Simulation summary

Q: What does DFT-PBEsol give for orthorhombic RuMo₂TiN₂ in Imm2?
A: The polycrystalline longitudinal sound velocity is 7.067 km s⁻¹, the transverse acoustic velocity v_T in polycrystalline form is 3.699 km s⁻¹ and the elastic Debye temperature θ_D is 545.3 K.

Q: What does DFT (LDA) give for TaMoW2 in Fm-3m (on the lattice of TaNbW2) (remark: doubtful)?
A: The Fermi velocity averaged over the Fermi surface is 7.973 10⁵ m/s.

Task: estimate the DFT-PBEsol result for NaInTe2 in R-3m.
Answer: wavenumber of the lowest-lying optical phonon at the Brillouin zone centre (negative if imaginary) 58.79 cm^-1

Q: What does DFT-r2SCAN give for Nb3Ni2 in I4/mmm (on the lattice of Nb3Pd2)?
A: The wavenumber of the lowest-lying optical phonon at the Brillouin zone centre (negative if imaginary) is 83.78 cm^-1.

Q: What does B3LYP give for tetragonal Al₂BSb₃ in I4̄m2?
A: The calculated band gap is 1.34 eV.

Task: estimate the vdW-DF2 result for cubic Cu₄AgCa in F4̄3m.
Answer: density of states N(E) averaged over approximately E_F ± 0.2 eV 0.466 states/eV per atom

Q: What does vdW-DF3-opt2 give for lonsdaleite Ge (biaxially strained by -1.2% in the (112̄0) plane)?
A: The volume per atom is 22.8 Å3/atom.
As measured, unstrained Ge (Fd-3m) has a volume of 22.63 Å³/atom (diffraction).

Q: What does DFT-r2SCAN give for Ba4AsTe2I in I4/mmm (remark: doubtful)?
A: The average high-frequency dielectric constant is 5.749 and the directionally averaged long-wavelength refractive index is 2.398.